Simulation summary

With r2SCAN+rVV10, we obtain for alpha-magnesium bismuthide a formation energy from the elements of -0.31 eV/atom. Experiment gives Mg3Bi2 (P-3m1) a formation enthalpy of -36.5 kcal/mol.

With r2SCAN, we obtain for strontium scandium tantalum oxide (Sr2ScTaO6) (I4/m) a formation energy from the elements of -3.50 eV/atom.

Calculations on thallium antimonide (Tl3Sb) (Pm-3m) with r2SCAN yield a formation energy from the elements of 0.00 eV/atom.

With PBEsol, we obtain for Ni2In3 intermetallic (P-3m1) a formation energy from the elements of -0.20 eV/atom. Experimentally, it has a formation enthalpy of -103.6 kJ/mol (298.15 K, experimental value quoted from Schmid).

With r2SCAN, we obtain for ZrCo2Ge2 (I4/mmm) a formation energy from the elements of -0.42 eV/atom.

With HSE06+D3, we obtain for antimony thiophosphate (SbPS4) (C2221) a formation energy from the elements of -0.26 eV/atom.

Calculations on Ba3W2O9 (Cm) (no spin) with r2SCAN yield a formation energy from the elements of -2.92 eV/atom.

With r2SCAN, we obtain for magnesium iridium hydride (Mg2IrH4) (C2/m) a formation energy from the elements of -0.43 eV/atom.

With r2SCAN+rVV10, we obtain for KBa4Bi3O (I4/mcm) a formation energy from the elements of -1.49 eV/atom.

With r2SCAN+rVV10, we obtain for RbMgPS4 (I222) a formation energy from the elements of -1.05 eV/atom.

Calculations on lutetium osmium boride (LuOs3B2) (P6/mmm) with r2SCAN yield a formation energy from the elements of -0.37 eV/atom.

Calculations on PdBeSi (F-43m) with r2SCAN yield a formation energy from the elements of -0.19 eV/atom.

With r2SCAN, we obtain for Sr(PF6)F (P-1) a formation energy from the elements of -3.33 eV/atom.

Calculations on lead scandium antimonate (Pb2ScSbO6) (R3) with HSE06 yield a formation energy from the elements of -1.87 eV/atom.

With r2SCAN, we obtain for LiMg2Al intermetallic (Fm-3m) a formation energy from the elements of -0.07 eV/atom.

With r2SCAN+D4, we obtain for bismuth cadmium sulfide (Bi2CdS4) (C2/m) a formation energy from the elements of -0.55 eV/atom.

Calculations on niobium manganese boride (NbMn2B4) (Immm) with r2SCAN yield a formation energy from the elements of -0.60 eV/atom.

With r2SCAN+rVV10, we obtain for MgV2O6 (C2) a formation energy from the elements of -2.62 eV/atom. When MgV2O6 (C2/m) is measured, the formation enthalpy is -2200 kJ/mol (298 K, Kubaschewski's thermochemical tables).

With r2SCAN, we obtain for Na2BaH3Br (I4mm) a formation energy from the elements of -0.80 eV/atom.

Calculations on PdZnBi (F-43m) with PBEsol yield a formation energy from the elements of -0.22 eV/atom.

Calculations on Mg7H12F2 (Cm) with r2SCAN yield a formation energy from the elements of -0.71 eV/atom.

Calculations on Mg2ZnWN4 (Pmn21) with PBEsol yield a formation energy from the elements of -0.73 eV/atom.

With r2SCAN, we obtain for BaTeO2F4 (Cm) a formation energy from the elements of -2.49 eV/atom.

Calculations on KLaSiS4 (P21) with r2SCAN yield a formation energy from the elements of -1.70 eV/atom.

Calculations on beryllium tin fluoride (BeSnF4) (Pbcn) with r2SCAN+rVV10 yield a formation energy from the elements of -2.94 eV/atom.

Calculations on zinc indium sulfide (ZnIn2S4) (R3m) with HSE06+D3 yield a formation energy from the elements of -0.72 eV/atom.

Calculations on Li2HgPb intermetallic (P4/mmm) with r2SCAN+rVV10 yield a formation energy from the elements of -0.34 eV/atom.

Calculations on sodium lanthanum cadmium oxide (NaLaCdO3) (Imm2) with HSE06 yield a formation energy from the elements of -2.14 eV/atom.

With r2SCAN, we obtain for LiMgF3 (R-3) a formation energy from the elements of -3.55 eV/atom.

Calculations on Rb2HgZnP2 (P-6m2) with r2SCAN+rVV10 yield a formation energy from the elements of -0.43 eV/atom.

Calculations on LiCoAl5 intermetallic (P4/mmm) with r2SCAN yield a formation energy from the elements of -0.25 eV/atom.

With r2SCAN+rVV10, we obtain for LiAl(CN2)2 (P2/m) a formation energy from the elements of -0.65 eV/atom.